Resistivity at 300 K: theory against experiment

### CoPtO2 (R-3m)
| source | value | notes |
|---|---|---|
| lab | 1.8 μΩ cm | delafossite 3R, single crystal, in the basal plane, 295 K, electrical transport |
| lab | 1.82 μΩ cm | in the basal plane, 295 K, ion-beam-patterned bars |
| lab | 2.1 μΩ cm | delafossite, single crystal, in the basal plane, 295 K, four-probe a.c. transport |
| r2SCAN | 3.538 μΩ cm | calculated |
| PBEsol | 3.839 μΩ cm | calculated |

### CaPtIn2 (Cmcm)
| source | value | notes |
|---|---|---|
| lab | 20 μΩ cm | 295 K |
| r2SCAN | 15 μΩ cm | calculated |
| PBEsol + SOC | 16 μΩ cm | calculated |

### hcp Hf (P63/mmc)
| source | value | notes |
|---|---|---|
| lab | 33.1 μΩ cm | hcp, 293 K |
| PBEsol | 29.67 μΩ cm | calculated |
| PBEsol + SOC | 34 μΩ cm | calculated |
| r2SCAN | 27.36 μΩ cm | calculated |

### Hf2InC MAX phase (P63/mmc)
| source | value | notes |
|---|---|---|
| lab | 20 μΩ cm | polycrystal, 295 K |
| lab | 55 μΩ cm | 211 MAX phase, 300 K |
| r2SCAN | 12.44 μΩ cm | calculated |
| PBEsol + SOC | 12 μΩ cm | calculated |
| PBEsol | 12.24 μΩ cm | calculated |
| the Boltzmann equation for a metal (on r2SCAN's electron-phonon coupling, with PBEsol's spin-orbit correction) | 12.99 μΩ cm | calculated |

### Ti2AlC MAX phase (P63/mmc)
| source | value | notes |
|---|---|---|
| lab | 22.7 μΩ cm | ceramic |
| PBEsol | 11.24 μΩ cm | calculated |
| phonons alone in r2SCAN, at 300 K | 11.14 μΩ cm | calculated |
| r2SCAN | 11.15 μΩ cm | calculated |

### gupeiite (Fe3Si)
| source | value | notes |
|---|---|---|
| lab | 130 μΩ cm | 298 K |
| phonons alone in PBEsol, with the spins held in order, at 300 K | 25.52 μΩ cm | calculated |
| PBEsol | 26 μΩ cm | calculated |

### FeB-type ZrSi
| source | value | notes |
|---|---|---|
| lab | 49.4 μΩ cm | B27 |
| phonons alone in r2SCAN, at 300 K | 19.72 μΩ cm | calculated |
| r2SCAN | 19.77 μΩ cm | calculated |
| PBEsol | 19.1 μΩ cm | calculated |

### hcp Re
| source | value | notes |
|---|---|---|
| lab | 18.7 μΩ cm | hcp, polycrystal, 295 K |
| lab | 19.3 μΩ cm | 293 K, handbook value |
| lab | 18.9 μΩ cm | hcp, 295 K |
| PBEsol | 12.5 μΩ cm | calculated |
| r2SCAN | 15 μΩ cm | calculated |
| PBEsol + SOC | 14 μΩ cm | calculated |